According to r²SCAN, Cu4Sc2YGe4 [Immm, #71] has a volume of 16 Å³ per atom.
At the r2SCAN+rVV10 shifted to the HSE06 gap level, NpOF4 [I4/m, #87] shows a refractive index at 589 nm (across c) of 1.80 and a refractive index at 589 nm (along c) of 2.16.
According to r2SCAN+rVV10, palladium ditelluride [Pnma, #62] has a volume of 25 Å³ per atom. As measured, PdTe2 (P-3m1) has a volume of 23.90 Å³/atom (113 K, diffraction).
According to r²SCAN, GaZn4Au3 [P4/mmm, #123] has a field gradient Vzz (Ga) of -6.25 ×10²¹ V/m², a field gradient's asymmetry (Ga) of 0.00, a quadrupole coupling size (Ga) of 25.9 MHz and a highest NQR line (Ga) of 12.9 MHz.
At the r²SCAN level, CaTiWO6 [P-31c] shows a quadrupole coupling size (Ti) of 0.846 MHz, a highest NQR line (Ti) of 0.181 MHz, a field gradient Vzz (W) of 4.37 ×10²¹ V/m², a field gradient's asymmetry (W) of 0.00, a field gradient Vzz (O) of 0.79 ×10²¹ V/m² and a field gradient's asymmetry (O) of 0.92.
According to r2SCAN+rVV10, Na4Ra3Sb4 [Immm] has a nearest neighbours (Sb–Sb) of 2.88 Å, a nearest neighbours (Na–Sb) of 3.16 Å, a nearest neighbours (Ra–Sb) of 3.67 Å and a nearest neighbours (Na–Ra) of 3.70 Å.
According to r2SCAN+U+rVV10, rubidium copper trichloride [Pbcn, #60] has a quadrupole coupling size (Cu) of 83.9 MHz and a highest NQR line (Cu) of 42.6 MHz.
According to r²SCAN, Pt3B [P222_1, #17] has a nearest neighbours (Pt–B) of 2.11 Å.
At the r2SCAN+rVV10 level, PuCe3Rb4S8 [R-3m, #166] shows an electrons per atom (filled shells, Pu 5f) of 5.3, a band centre from the valence band top (filled shells, Pu 5f) of -1.17 eV, an electrons per atom (filled shells, S 3p) of 4.8 and a band centre from the valence band top (filled shells, S 3p) of -3.08 eV.
According to r²SCAN, RhMn3N antiperovskite has an elastic constant (C11) of 297 GPa, an elastic constant (C12) of 88.0 GPa and an elastic constant (C44) of 85.6 GPa.
At the r²SCAN level, FeMn2TaC [P4/mmm, #123] shows a permittivity at 633 nm (ε1) of 18 and a permittivity at 633 nm (ε2) of 27.
At the r2SCAN+rVV10 level, tin ditelluride [I4/mmm, #139] shows a resistivity times mean free path along worst axis of 346 ×10⁻¹⁶ Ω m².
According to r2SCAN+rVV10, Rb2Pa2UTe6 [C2/m] has a states at the Fermi level of 0.41 per eV per atom.
According to r²SCAN, Ag14CuGe [Amm2, #38] has a volume of 17 Å³ per atom.
At the r2SCAN+rVV10 level, ZrCoTlSe3 [P2_1/m, #11] shows a magnetic moment of 0.0 μB per atom.
At the r²SCAN level, potassium gallium sulfate [C2/m, #12] shows an electron effective mass of 0.70 electron masses.
According to r2SCAN+rVV10, La4BaTe5 [C2/m, #12] has a reflectance (450 nm) of 16 %, a reflectance (550 nm) of 12 %, a reflectance (633 nm) of 22 % and a reflectance (650 nm) of 24 %.
According to r²SCAN, Al4ZnAu [P4/mmm, #123] has a states at Fermi level with spin-orbit coupling of 0.20 per eV per atom.
According to r²SCAN, Ga2MgCa2 [C2/m, #12] has a field gradient Vzz (Mg) of -0.51 ×10²¹ V/m², a field gradient's asymmetry (Mg) of 0.55, a quadrupole coupling size (Mg) of 2.44 MHz and a highest NQR line (Mg) of 0.694 MHz.
At the r2SCAN shifted to the HSE06 gap level, TaBaKO4 [I4mm, #107] shows an onset of direct absorption at 1 per μm of 4.74 eV, a calculated onset above band gap of 1.22 eV, an onset of direct absorption at 10 per μm of 5.10 eV, a direct absorption at 589 nm of 0.00 per μm and an efficiency of an ideal solar cell 0.5 μm thick by direct absorption of 0.0 %.
At the r²SCAN level, SrZnC2O6 [R-3, #148] shows an electron mass (in the ab plane) of 0.76 m_e and an electron mass (along c) of 1.9 m_e.
According to r²SCAN, AlPd2La2 [P4/mbm, #127] has an interband ε2 (3 eV) of 10 and an interband ε2 (5 eV) of 6.9.
According to r²SCAN, AuCu2F6 [P-1, #2] has an elastic constant (C44) of 12.5 GPa, an elastic constant (C55) of 5.9 GPa, an elastic constant (C66) of 18.7 GPa, an elastic constant (C14) of -5.1 GPa, an elastic constant (C15) of 2.7 GPa and an elastic constant (C16) of 1.9 GPa.
At the r²SCAN level, lithium monophosphide [P2_12_12_1, #19] shows a mean Bader basin volume (Li) of 3.7 Å³ and a mean Bader basin volume (P) of 28.3 Å³.
At the r2SCAN+rVV10 level, PaRb2S3 [C2/m, #12] shows a sizes of spin moments (with spin-orbit coupling, Pa) of 0.86 μB.
According to r²SCAN, RhScY [P2_1/m, #11] has an interband ε2 (0.5 eV) of 55, an interband ε2 (0.75 eV) of 25, an interband ε2 (1 eV) of 22, an interband ε2 (1.25 eV) of 26, an interband ε2 (1.5 eV) of 25 and an interband ε2 (2 eV) of 13.
According to r2SCAN+rVV10, Cs2Li2SnCl6 [C2/m] has an energy above hull of 74 meV/atom, a cohesive energy of 3.38 eV/atom, a density of 3.02 g/cm³ and a formation energy with spin-orbit coupling of -1.906 eV/atom.
At the r²SCAN level, Rb3(O2)F2 [Immm] shows an effective density of valence states at 300 K of 1.1e+21 per cm³, a distance to the next valence band of its spin of 2.74 eV and a distance to the valence top of the other spin of 0.46 eV.
At the r²SCAN level, In2MgBaGe [Imm2, #44] shows a volume of 28 Å³ per atom.
According to r²SCAN, FeTiGe2 [Pbam, #55] has an electrons per atom (filled shells, Ge 4p) of 3.0 and a band centre from the Fermi level (filled shells, Ge 4p) of -3.95 eV.
At the r²SCAN level, the 99Ru Mössbauer spectrum of InPdRuSc [F-43m, #216] shows an isomer shift against Ru metal (Ru) of -0.58 mm/s and a quadrupole coupling (Ru) of 0.00 mm/s.
At the r²SCAN level, Ga3Ir4TaY2 [P-4m2, #115] shows a resistivity times mean free path along worst axis of 30.5 ×10⁻¹⁶ Ω m².